| formula | symmetry | experimental value | theory | result |
|---|---|---|---|---|
| Ni2 U1 | #191 | Ni2 U1 (P63/mmc): volume = 14.69 Å³/atom (diffraction) | r²SCAN | volume per atom 15 A^3/atom |
| La7Pt3 | P63mc | - | PBE | crystal density 8.38 g cm⁻³; E_hull (compound itself excluded from the hull) -28 meV atom⁻¹; cohesion energy 5.40 eV/atom; N(EF) 1.13 per eV per atom |